Within PBEsol, GaRhRuHf (No. 216) is found to have a mean density of states in a window of roughly ±0.2 eV centred on EF of 0.092 states/eV per atom.

CdCaSi (No. 129) was studied in HSE06, where its computed VBM–CBM gap equals 0.00 eV.

Within HSEsol+SOC, In4AuAg (No. 123) (at the lattice parameters of NiAuIn4) is found to have a computed VBM–CBM gap of 0.00 eV.

K4IBrCl2F4 (Amm2) was studied in HSE06, where its computed VBM–CBM gap equals 3.37 eV.

Within HSE06, CdZn3Se4 (R3m) (-2.4% biaxial strain in the (11-20) plane) is found to have a unit cell dimension a of 4.049 Å, a lattice constant c of 39.49 Å, a ρ of 5.430 g/cc, a mean nearest-neighbour distance of 2.456 Å, a shortest Cd–neighbor distance in the first coordination shell of 2.580 Å and a distance from Cd to its farthest first-shell neighbor of 2.610 Å.

ordered Mo3Sn0.5Ge0.5 (No. 200) was studied in PBEsol, where its longitudinal wave speed cL in a polycrystal equals 6.260 km s⁻¹, its S-wave velocity of the polycrystalline material equals 3.393 km s⁻¹ and its elastic Debye temperature θD equals 451.5 K.

Within PET-OMat-S (machine-learned potential), GaAlW2S8 (No. 8) is found to have a lowest optical phonon frequency at Γ (imaginary shown as negative) of 74.51 cm^-1.

laitakarite (Bi4Se3) was studied in GFN1-xTB (tight binding), where its volume equals 27.5 Å³ per atom. Measurements on it find a volume of 30.08 Å³/atom (diffraction).

Within PBEsol, PtCdF6 (No. 148) is found to have a volume of 14.0 Å³ per atom. In the lab, it shows a volume of 13.82 Å³/atom (diffraction).

In6Zr3HfMg2 (No. 107) was studied in r2SCAN, where its mean density of states in a window of roughly ±0.4 eV centred on EF equals 0.491 states/eV per atom.

Within rSCAN, CuLa (No. 194) is found to have a mean density of states in a window of roughly ±0.2 eV centred on EF of 1.220 states/eV per atom and a ⟨vF⟩ of 3.238 10⁵ m/s.

HfCu2STe2 (No. 12) was studied in r2SCAN+D3(BJ) (remark: doubtful: it includes the strain energy of another functional's geometry), where its ΔEf equals -0.72 eV per atom.

HfZrSe2Te2 (P-3m1) (+1% biaxial strain in the (0001) plane) was studied in HSE06+D3(BJ), where its mean density of states in a window of roughly ±0.2 eV centred on EF equals 0.170 states/eV per atom, its elastic strain energy equals 2.067 meV atom⁻¹ and its avg. in-plane stress (+ = tension) equals 1.017 GPa.

Within r2SCAN, ZrBa6Se6S2 (No. 139) (remark: doubtful) is found to have a reciprocal of the direction-averaged inverse hole effective mass of 0.751 m_e.

HfNa2Cl4Br2 (No. 87) was studied in PBEsol (remark: without LO-TO splitting), where its maximum zone-center phonon frequency (no LO-TO splitting) equals 302 cm^-1.

Within PBEsol, lithium hexafluorophosphate (No. 225) is found to have a volume of 12.1 Å³ per atom.

Within PBEsol, AuCaF5 (No. 2) is found to have a ΔEf of -2.27 eV per atom.

Within r2SCAN, BaPdGe3 (I4mm) is found to have a lowest optical phonon frequency at Γ (imaginary shown as negative) of 99.23 cm^-1.

AgNa2I3 (No. 71) was studied in HISS+SOC, where its computed VBM–CBM gap equals 3.70 eV.

GaAg2BSeS3 (No. 1) was studied in r2SCAN (remark: doubtful), where its reciprocal of the direction-averaged inverse hole effective mass equals 0.786 m_e.

Within BEEF-vdW, SnGaAg2Sr (No. 44) is found to have a computed VBM–CBM gap of 0.00 eV.

Within PBEsol, ordered Ge0.125Si0.875 (No. 25) is found to have a volume of 20.3 Å³ per atom.

NbCrSr2O6 (No. 12) (under 4 GPa pressure) was studied in MACE-MPA-0 (machine-learned potential) (remark: not the ground state), where its lowest optical phonon frequency at Γ (imaginary shown as negative) equals 45.69 cm^-1.

GaIn3AsSb3 (No. 6) was studied in MACE-MPA-0 (machine-learned potential), where its lowest optical phonon frequency at Γ (imaginary shown as negative) equals 36.29 cm^-1.